Calculated properties

| compound | symmetry | case | method | remark | volume per atom [Å³/atom] | observed |
|---|---|---|---|---|---|---|
| trigonal Te | P3_121, #152 | - | DFT-LDA | - | 31.5 | volume = 34.00 Å³/atom (diffraction) |
| tetragonal Ta2S5 | I4/mmm, #139 | - | WC | - | 33.5 | - |
| orthorhombic TaLi3Se2Te2 | Cmm2, #35 | - | GGA-PBEsol | - | 32.1 | - |
| monoclinic ordered GaP0.5As0.5 | Cm, #8 | - | GFN1-xTB (tight binding) | - | 24.4 | - |
| CdZn4Se5 | I-4m2 | - | PET-OMAD-S (machine-learned potential) | - | 23.4 | - |
| YbAu2In | Fm-3m | -0.75% biaxial strain in the (111) plane | CHGNet 0.3.0 (machine-learned potential) | - | 22.1 | unstrained YbAu2In (Fm-3m): volume = 20.18 Å³/atom (diffraction) |
| trigonal In6PAs3Sb2 | P3m1, #156 | -3.6% isotropic strain within the (0001) plane | PET-MAD-S 1.6 (machine-learned potential) | - | 28.6 | - |
| Sr2TiSnO6 | I4/m | +3% uniaxial strain along [110] | vdW-DF-C09 | - | 12.8 | - |
| cubic TiSnBa2O6 | Fm-3m, #225 | uniaxially strained by -1% along [001] | GGA-PBEsol | - | 13.3 | - |
| cubic InAuCu2 | F-43m, #216 | external pressure of 12 GPa | SevenNet-l3i5 (machine-learned potential) | - | 14.7 | - |
| trigonal ordered SnS1.5Te0.5 | P3m1, #156 | -2.4% isotropic strain within the (0001) plane | PBE+D3(BJ) | - | 23.9 | - |
| MnPd | P4/mmm | - | LAK | doubtful: it relaxed to a cell whose proportions differ from the given one's by over 8% | 15.9 | volume = 14.84 Å³/atom (diffraction) |
| rhombohedral Cr3TaSi4 | R3, #146 | uniaxially strained by +3% along [0001] | revPBE | - | 13.5 | - |
| Si-XII | - | - | DFT-LDA | - | 17.4 | Si (Fd-3m): volume = 20.02 Å³/atom (diffraction) |
| CaGa2P2 | P63/mmc | - | DFT-LDA | - | 20.1 | - |
| delta-TiCu | P4/mmm | +3.6% uniaxial strain along [100] | GGA-PBEsol | - | 13.7 | unstrained TiCu (P4/mmm): volume = 14.08 Å³/atom (diffraction) |
| tetragonal Ni6FeMn | P4/mmm, #123 | -1.2% isotropic strain within the (001) plane | MEAM (force field) | - | 11.2 | - |
| rhombohedral Sb2Te3 | R-3m, #166 | -3% isotropic strain within the (0001) plane | MACE-MPA-0+D3(BJ) (machine-learned potential) | - | 30.8 | unstrained Sb2Te3 (R-3m): volume = 31.97 Å³/atom (302 K, diffraction) |
| orthorhombic NiFeB | Amm2, #38 | uniaxially strained by +1.5% along [001] | GGA-PBE | - | 9.0 | - |
| hexagonal WSTe | P-6m2, #187 | - | PBE+D3(BJ) | - | 20.4 | - |
| monoclinic Hf5CN4 | C2/m, #12 | - | PET-MAD-S 1.6 (machine-learned potential) | - | 11.8 | - |
| cubic Pt3Nb | Pm-3m, #221 | - | DFT-LDA | - | 15.1 | Pt3Nb (P21/m): volume = 15.35 Å³/atom (diffraction) |
| monoclinic NiHfGeSi | Pm, #6 | - | PET-OMat-S (machine-learned potential) | - | 15.7 | - |
| LaCuSTe | P21/c | - | CHGNet 0.3.0 (machine-learned potential) | - | 23.9 | volume = 23.46 Å³/atom (153 K, diffraction) |